Simulation summary

compound, space group, case, functional, remark, result, measured
CuSbPCl, "P3m1, trigonal", "2D sheet, 2-layer-thick film", SevenNet-0+D3(BJ) (machine-learned potential), -, cleavage energy 0.62 J m⁻², -
GeSi2, "C2/m, monoclinic", -, PET-OMAD-S (machine-learned potential), -, cell volume per atom 20.8 Å3/atom, -
HfNb2(11-20), "P-3m1, trigonal", d_slab = 4.7 Å, r²SCAN+rVV10, -, workfunction 4.33 eV, -
sodium thallide(001), "Fd-3m, cubic", d_slab = 13.4 Å, GGA-PBEsol, doubtful, density of states within about 0.2 eV of the Fermi energy 0.571 states/eV per atom, -
Ti2AlC MAX phase, "P63/mmc, hexagonal", "Zn-for-Al substitution, 25% Zn substitution", SCAN, -, density of states within about 0.4 eV of the Fermi energy 0.437 states/eV per atom, -
wurtzite-derived zinc silicon nitride(010), -, d_slab = 15.6 Å, LDA, -, computed lowest direct bandgap 3.071 eV, -
ordered Mg0.25Cd0.25Zn0.5O(11-20), "P3m1, trigonal", d_slab = 5.0 Å, PBE+D3, -, ionisation energy 5.50 eV, -
InGa5As6, P31m, -, GGA-PBEsol, -, GH 38.84 GPa; isotropic Young's modulus in the Voigt–Reuss–Hill (VRH) scheme 97.66 GPa; elastic stiffness constant C11 123.8 GPa; elastic stiffness constant C12 44.71 GPa; elastic stiffness constant C13 30.19 GPa, -
Ni, Fm-3m, "(111) surface, 8.0 Å film", EAM (force field), -, surface energy σ 1.44 J m⁻², Ni (Fm-3m): mean surface energy 1.81 J/m² (solid at melting point)
ordered Li2Se0.25S0.75, "Pm-3m, cubic", -, HSE06@PBE, -, computed largest energy gap near the Fermi level 3.992 eV; computed energy of the lowest unoccupied state relative to the highest occupied state 3.992 eV, -
K2FCl, Pma2, -, GGA-PBEsol, doubtful: it includes the strain energy of another functional's geometry, ΔHf -2.26 eV atom⁻¹, -
Hf2ZrTiO8, Pm, -, r²SCAN, -, computed largest energy gap near the Fermi level 3.816 eV; computed energy of the lowest unoccupied state relative to the highest occupied state 3.816 eV, -
thallium gallium disulfide, "P3m1, trigonal", "2D sheet, 1 monolayer", PBE+D3(BJ), doubtful, conduction band minimum below the vacuum level 5.41 eV, -
K2WBr5Cl, "I4mm, tetragonal", -, GGA-PBE, -, ΔHf -1.14 eV atom⁻¹, -
CaMnSn(100), "P4/nmm, tetragonal", d_slab = 11.1 Å, GGA-PBEsol, not the ground state, density of states within about 0.2 eV of the Fermi energy 0.833 states/eV per atom; spin polarization around the Fermi energy -25.56 %; largest on-site spin moment 3.499 μ_B, -
cesium oxide(11-20), "R-3m, rhombohedral", d_slab = 12.8 Å, GGA-PBE, -, conduction band minimum below the vacuum level 1.49 eV, Cs2O (R-3m): electron affinity 0.6 eV (approximate)
β-Sn-type indium antimonide(100), -, d_slab = 8.7 Å, GGA-PBE, -, density of states within about 0.2 eV of the Fermi energy 0.542 states/eV per atom, -
ordered Zr0.5Ti0.5N, "R-3m, rhombohedral", "Nb-for-Ti substitution, 1 out of 7", GGA-PBEsol, -, ΔE_sub 1.19 eV, -
Na2HCl, -, "(11-20) slab, approx. thickness: 7 Å, orientation: {110} (parent cubic basis), substitution: Br for outermost Cl", HSEsol, -, computed band gap 4.28 eV, -
baddeleyite titanium dioxide(001), -, d_slab = 5.0 Å, LDA, -, conduction band minimum below the vacuum level 5.08 eV, "TiO2 (rutile, P42/mnm): electron affinity 3.9 eV (approximate)"
ordered Ga0.5Al0.5As(11-20), "P3m1, trigonal", d_slab = 10.0 Å, r²SCAN, -, computed lowest direct bandgap 1.878 eV, -
VMn, Pm-3m, -, GGA-PBE, -, length of lattice vector a 2.872 Å, "a = 2.904 Å (powder, X-ray Debye-Scherrer)"
beta-diniobium carbide, -, -, PET-MAD-S 1.6 (machine-learned potential), -, cell volume per atom 14.1 Å3/atom, -
cobalt disilicide, "I4/mmm, tetragonal", "Ga-for-Si substitution, biaxial ε∥ = +1% on (001), doping level 1/16", GGA-PBEsol, -, density of states within about 0.4 eV of the Fermi energy 0.397 states/eV per atom, -